Calculated properties

In the lab, LaAs (Fm-3m) shows a formation enthalpy of -73 kcal/mol (NaCl structure). r²SCAN gives rock-salt lanthanum arsenide an enthalpy of formation of -1.84 eV per atom.

In the lab, ZnSe (F-43m) shows a shear modulus of 29 GPa (polycrystal, 298 K) and a Young's modulus of 67.2 GPa (cubic). r²SCAN predicts that zinc(II) selenide has a shear modulus of 31 GPa and a modulus of elasticity in tension of 79 GPa.

r²SCAN predicts that CrW₃ (Fm3̄m) has a shear modulus of 150 GPa and a modulus of elasticity in tension of 384 GPa.

r²SCAN gives Ta₂FeS₆ (P3̄1m) (remark: the magnetic order is undecided) a largest local moment of 3.53 Bohr magnetons, a volume magnetization μ0M of 0.00 T, a magnitude of the spin polarization at the Fermi level of 0.00 % and an energy gain of the FM state over the most stable alternative spin configuration of -1 meV per magnetic atom.

Experimentally, V3S4 (P63/m) has a volume of 16.89 Å³/atom (100 K, diffraction). GGA-PBEsol gives trivanadium tetrasulfide (P6₃/m) a V/N of 15.9 A^3/atom.

r²SCAN+rVV10 predicts that zinc orthostannate (R3̄) has a net magnetization of 0.00 μB per atom.

r²SCAN gives VTa₅C₆ (C2/m) a V/N of 10.9 A^3/atom.

r²SCAN predicts that the Sn₃In₃La₂(112) surface (Pmmm) (remark: on (112), C next to In, O to In and La) has a kinetic barrier to dissociation of surface-bound CO₂ with the r2SCAN meta-GGA of 0.72 eV, a ΔE‡_diss from CO₂(g) (r²SCAN) of 0.40 eV and a transition-state energy ETS for dissociative adsorption of CO₂ (r²SCAN) of 0.40 eV.

r²SCAN gives In₆Li₂Na (Immm) an enthalpy of formation of -0.25 eV per atom.

r²SCAN+rVV10 gives the Ru₃FeCe₂(011̄5) surface (R3̄m) a work function of 3.44 eV.

r²SCAN predicts that the VCa₃N₃(010) surface (Cmcm) has a surface energy σ of 0.79 J m⁻².

derived from HSE06, and from the study of self-trapping (r²SCAN+rVV10, with the carrier's self-interaction removed), with any spin-orbit correction gives magnesium cyanamide (I4̄2d) a computed bandgap with any SOC correction, minus the depth of the hole polaron level of 3.98 eV.

the study of a defect in HSE06 (with r²SCAN's lattice and size correction) predicts that F on O's site in Hf3ZrO8 (P1) has a HSE06 donor ionization energy of 0.50 eV, a defect acceptor ionization energy EA − EV calculated with HSE06 of 5.55 eV and a deepest defect level from the nearest band edge (HSE06) of 0.50 eV.

HSE06 gives PbLiF₃ (R3c) a computed Eg (direct) of 5.67 eV.

r²SCAN gives a neutral vacant nitrogen site (VN) in WZr₃N₆ (Cmc2₁) a net moment change per monovacancy (ΔM_vac) of 1 Bohr magnetons.

r²SCAN gives Mg₂SrSb₂ (P3̄m1) (temperature: 300) a c-axis lattice thermal conductivity at 300 K from the Boltzmann transport equation with r2SCAN of 7.05 W/(m·K).

a fit to the RPA's screening (on r²SCAN's bands) predicts that Cd2UO5 (C2/c) has a screening wavenumber of 1.39 Å⁻¹.

RPBE predicts that InAuNi (P6₃/mmc) has an E_ads(H) from RPBE of -0.08 eV, a RPBE Ead(OH) of 0.08 eV and a H adsorption energy minus OH adsorption energy (RPBE) of -0.15 eV.

r²SCAN+U gives SnMnCaO₄ (Pmc2₁) a shear modulus of 70 GPa and a modulus of elasticity in tension of 181 GPa.

r²SCAN+rVV10 gives interstitial boron (Bᵢ) in Ir₂RbSb₂ (I4/mmm) (remark: with the framework broken) a binding energy of a single interstitial B atom of -1.03 eV.

optB88-vdW gives Cr₅Se₈ (C2/m) an enthalpy of formation of -0.53 eV per atom.

r²SCANh gives Bi₃TlSi₆O₁₈ (P3) a net magnetization of 0.00 μB per atom.

r²SCAN+rVV10 gives Cr₂MgSe₄ (Fd3̄m) a V/N of 21.7 A^3/atom.

HSE06 gives Y₂CaSe₄ (P2/m) a computed Eg (direct) of 1.98 eV.